Simulation summary

GGA-PBEsol predicts that ordered CsAcSe0.5S1.5 in Pm (under uniaxial strain of +1.6% in the [100] direction) has a static k value of 12.5.

GGA-PBEsol gives Be2CdZn3Se6 in P3m1 a static k value of 9.5.

GGA-PBEsol predicts that orthorhombic BeSiN2 in Pna21 (at 2.5 GPa) has a static k value of 8.7.

GGA-PBEsol gives Cu2 K2 S4 Th1 in C2/m (+1.5% biaxial (100) strain at constant perpendicular cell length) (remark: doubtful) a static k value of 12.1.

LDA predicts that cubic CaSiO3 perovskite in Pm-3m has a static k value of 19.9. As measured, CaSiO3 (wollastonite, P-1) has a static permittivity of 6.2.

r²SCAN predicts that As1 O5 Ta1 in P4/nmm (under uniaxial strain of -3.6% in the [110] direction) has a static k value of 13.4.

GGA-PBEsol gives C1 Cu1 N1 Te1 in R3m a static k value of 6.1.

GGA-PBEsol predicts that ZnGa2O4 spinel has a static k value of 11.2. Measurements on ZnGa2O4 (Fd-3m) find a static permittivity of 10.5 (microwave Hakki-Coleman resonator).

r²SCAN gives Cs1 S1 Te1 Y1 in R3m a static k value of 12.2.

r²SCAN predicts that Ba6ZrTe3Se5 in Fmm2 has a static k value of 13.6.

r2SCAN+D4 gives GaAl3Sb2As2 in Pmm2 (remark: doubtful) a static k value of 12.0.

r²SCAN gives RhAsSe in P213 (at 10 GPa) a static k value of 21.3.

r²SCAN gives Na1 Nb1 O6 Sc2 in R3 a static k value of 17.6.

GGA-PBEsol gives Au1 Br3 Na4 in Cmmm a static k value of 7.2.

GGA-PBEsol predicts that O3 Sr1 Ti1 in R-3 (biaxially strained by +1.5% in the (10-10) plane) has a static k value of 18.3. When unstrained O3 Sr1 Ti1 (perovskite, Pm-3m) is measured, the static permittivity is 300 (298 K).

GGA-PBEsol gives Al2CS in I-42d a static k value of 10.7.

GGA-PBEsol predicts that γ-TeO2 in P212121 (-1.2% uniaxial strain along [100]) has a static k value of 18.1. When unstrained TeO2 (P41212) is measured, the static permittivity is 23.4 (single crystal, 298 K).

GGA-PBEsol predicts that RbMg4Sb3 in R-3m (remark: doubtful) has a static k value of 14.4.

r²SCAN predicts that Ba3 O1 S2 Se2 Si1 in Cm has a static k value of 12.9.

GGA-PBEsol predicts that As5 Ga6 P1 in P3m1 (remark: doubtful: two programs disagree under PBEsol) has a static k value of 14.5.

r²SCAN predicts that O3 P1 Sc1 in R3m has a static k value of 8.7.

r²SCAN predicts that In1 P1 S3 Se1 in P1 (under uniaxial strain of +1.5% in the [001] direction) has a static k value of 8.7.

r²SCAN gives ordered Cs0.5K0.5Br in Fm-3m a static k value of 9.4.

GGA-PBEsol gives In1 Li1 P1 in P-3m1 (remark: doubtful) a static k value of 16.0.

GGA-PBEsol gives LaNbO4 in I41/a a static k value of 18.2. Experiment gives LaNbO4 (C2/c) a static permittivity of 19.3 (microwave dielectric ceramic).

GGA-PBEsol predicts that Ga3 O8 Sc1 Zn2 in R-3m (keeping the Zn2AlGa3O8 lattice) has a static k value of 11.3.

r²SCAN predicts that ordered Sr2NBr0.5I0.5 in R-3m has a static k value of 13.9.

PBEsol+D3(BJ) gives Ba2 H6 Mg1 in Fm-3m a static k value of 13.2.

r²SCAN gives Cl2 Fr1 K1 in R-3m a static k value of 5.5.

r2SCAN+D4 gives Be1 Mg1 Se2 in P-4m2 a static k value of 7.7.

GGA-PBEsol predicts that scheelite CaWO4 (under uniaxial strain of -2% in the [001] direction) has a static k value of 11.7. When unstrained CaWO4 (I41/a) is measured, the static permittivity is 10 (ceramic, microwave frequency, sintered 1150 C).

GGA-PBEsol predicts that As1 Be1 Ca1 H1 in P3m1 has a static k value of 15.0.